tetragonal Ti<sub>2</sub>In<sub>5</sub> [P4/mbm, no. 127], Ag<sub>In</sub> center (site 1 of 2), on 1 of 20 sublattice sites / PBEsol / substitution energy E<sub>sub</sub> 0.47 eV
monoclinic CoSbS<sub>3</sub> [C2/m, no. 12], free-standing 2D crystal, 1 ML / LDA / VBM depth below vacuum 5.37 eV
InGaF6 [P-31c], neutral H interstitial, 48-atom cell / LDA / calculated width of the largest electronic gap close to E<sub>F</sub> 3.975 eV / calculated occupied-unoccupied gap 0.000 eV
KGeF2Cl [P21/m] / PBEsol / formation energy per atom -2.09 eV/atom
K4LiCuAsSb [Cm] / PET-OMat-S (machine-learned potential) / speed of sound (shear waves, polycrystal) 1.863 km s⁻¹ / Debye temperature from elastic constants 194.1 K
tetragonal ordered Zr<sub>0.5</sub>Ti<sub>1.5</sub>Ge [I4mm, no. 107] / WC / DOS near E<sub>F</sub> (about ±0.4 eV) 0.974 states/eV per atom
YTlGeBr<sub>6</sub>, (11-20) surface slab, roughly 14 angstroms thick, using the ordered phase's crystallographic axes / LDA / calculated bandgap 3.19 eV
monoclinic Na<sub>2</sub>SrThTe<sub>4</sub> [P2/m, no. 10], Sb<sub>Te</sub> center (next to 3 Na, 1 Sr and 2 Th), on 1 of 16 sublattice sites / r²SCAN / total magnetization of the cell 1 Bohr magnetons / largest local spin magnetic moment μ<sub>spin</sub> 0.460 Bohr magnetons
monoclinic Hf<sub>3</sub>PTe<sub>3</sub> [P2<sub>1</sub>/m, no. 11] / PBEsol / volume 23.7 Å³ per atom
rhombohedral Ru<sub>2</sub>Ni<sub>3</sub>Cu<sub>2</sub> [R3m, no. 160], (11-20) face, 3.9 Å thin film / PBEsol+DMFT / largest lasting magnetic moment of any d shell in the paramagnetic regime 0.596 Bohr magnetons / largest unscreened (instantaneous) d-shell local moment 1.633 Bohr magnetons / ratio of the quasiparticle effective mass to the band mass 2.178
Ir2CoNi, (100) film, about 7 Å thick, with Fe for the outermost Co / HSE06 / calculated bandgap 0.00 eV
tetragonal RbLiTe [P4/nmm, no. 129] / PBEsol / isotropic shear modulus μ (Hill approximation) 11.35 GPa / aggregate Young's modulus Y (VRH) 28.53 GPa / elastic constant C<sub>11</sub> 38.44 GPa / elastic constant C<sub>12</sub> 8.92 GPa / elastic constant C<sub>13</sub> 13.11 GPa / elastic constant C<sub>33</sub> 29.55 GPa
trigonal Mo<sub>3</sub>SnS<sub>6</sub>Se<sub>2</sub> [P3m1, no. 156], neutral V<sub>Mo</sub> center (site 3 of 3), 36-site supercell, all Δμ = 0 relative to the elemental phases / r²SCAN+rVV10 / formation enthalpy 5.86 eV
tetragonal TiPd<sub>2</sub>Zn<sub>3</sub> [P4mm, no. 99], (110) face, 6.7 Å thin film / LDA / DOS near E<sub>F</sub> (about ±0.2 eV) 0.663 states/eV per atom / largest local spin magnetic moment μ<sub>spin</sub> 0.002 Bohr magnetons
monoclinic ordered Mg<sub>0.2</sub>Zn<sub>0.1</sub>Hg<sub>0.7</sub>S<sub>0.6</sub>Se<sub>0.4</sub> [C2, no. 5] / PET-OMat-S (machine-learned potential) / speed of sound (shear waves, polycrystal) 1.618 km s⁻¹ / Debye temperature from elastic constants 180.7 K
tetragonal ordered In<sub>0.5</sub>Ga<sub>0.25</sub>Al<sub>0.25</sub>Sb [P-4m2, no. 115], Zn<sub>Ga</sub> center, on 1 of 4 sublattice sites / r²SCAN+D4 / substitution energy E<sub>sub</sub> 0.51 eV
tavorite LiFeSO4F [P-1], neutral Fe vacancy (site 1 of 2), 32-atom cell, from the pure elements / r²SCAN (remark: doubtful) / formation enthalpy 1.25 eV
tetragonal Ba<sub>3</sub>In<sub>2</sub>O<sub>4</sub>S<sub>2</sub> [I4/mmm, no. 139], (101) face, 12.7 Å thin film / HISS / EA 3.54 eV
Ni3CuAl6 [P3m1], Au substituting for Cu, 1 in 4 / PBEsol / DOS near E<sub>F</sub> (about ±0.4 eV) 0.230 states/eV per atom
tetragonal ordered CuIn<sub>0.5</sub>Al<sub>0.5</sub>Te<sub>2</sub> [I-4, no. 82], (100) face, 15.2 Å thin film / r²SCAN / EA 3.71 eV
HfCo8 [I4/mmm], Ir substituting for Co (next to 10 Co and 2 Hf), 1 in 24 / PBEsol+DMFT / largest lasting magnetic moment of any d shell in the paramagnetic regime 0.694 Bohr magnetons / largest unscreened (instantaneous) d-shell local moment 1.571 Bohr magnetons
TaNb2MoC2 [P3m1] / TM / DOS near E<sub>F</sub> (about ±0.4 eV) 0.376 states/eV per atom
rhombohedral indium oxide, (11-20) face, 8.3 Å thin film / r²SCAN / γ<sub>surf</sub> 1.50 J m⁻²
ceria (CeO<sub>2</sub>) [Fm-3m, no. 225], neutral N<sub>i</sub> center, 24-site supercell / PBEsol / total magnetization of the cell 0.998 Bohr magnetons / largest local spin magnetic moment μ<sub>spin</sub> 0.169 Bohr magnetons
cubic ordered Fe<sub>3</sub>Si<sub>0.25</sub>Ge<sub>0.75</sub> [Pm-3m, no. 221] / SevenNet-0 (machine-learned potential) / formation energy per atom -0.23 eV/atom
tetragonal niobium nitride (NbN) [I4<sub>1</sub>md, no. 109], (110) face, 4.1 Å thin film / LDA (remark: doubtful: it includes the strain energy of another functional's geometry) / γ<sub>surf</sub> 3.22 J m⁻²
TiCu3O4 [P2/m], neutral Cu vacancy (site 1 of 3), 32-atom cell / r²SCAN (remark: doubtful: the moment doesn't fit the electron count, so bands are partly filled on this k-mesh) / calculated width of the largest electronic gap close to E<sub>F</sub> 0.353 eV / calculated occupied-unoccupied gap 0.000 eV [expt.: undoped TiCu3O4 (phase not stated): optical gap = 2.15 eV ((Ahν)^1/2 plot, UV-Vis DRS Tauc plot)]
YVO3 [Pnma], Ba substituting for Y, 25% Ba / HSE06 (remark: doubtful) / calculated width of the largest electronic gap close to E<sub>F</sub> 0.581 eV [expt.: undoped YVO3 (orthorhombic perovskite, G-type spin and C-type orbital order, Pnma): band gap = 1.5 eV (single crystal, 10 K, reflectivity with Kramers-Kronig analysis)]
tetragonal MgAl<sub>2</sub>GeN<sub>4</sub> [I-42m, no. 121], neutral V<sub>Al</sub> center, 40-site supercell / PBEsol / total magnetization of the cell 3 Bohr magnetons / largest local spin magnetic moment μ<sub>spin</sub> 0.470 Bohr magnetons
anti-ThCr2Si2-type Gd<sub>2</sub>BiO<sub>2</sub> / MGGAC / DOS near E<sub>F</sub> (about ±0.4 eV) 0.126 states/eV per atom / spin polarization near the Fermi level -2.93 % / largest local spin magnetic moment μ<sub>spin</sub> 6.797 Bohr magnetons
A15 Cr<sub>3</sub>Ir, Ti<sub>Ir</sub> center, on 1 of 8 sublattice sites / HSE06 / DOS near E<sub>F</sub> (about ±0.4 eV) 0.856 states/eV per atom
TiSn<sub>4</sub>S<sub>5</sub>Se<sub>5</sub>, Bi<sub>S</sub> center (site 1 of 5) in a sheet, on 1 of 10 sublattice sites / MS-B86bl / calculated width of the largest electronic gap close to E<sub>F</sub> 0.460 eV / calculated occupied-unoccupied gap 0.000 eV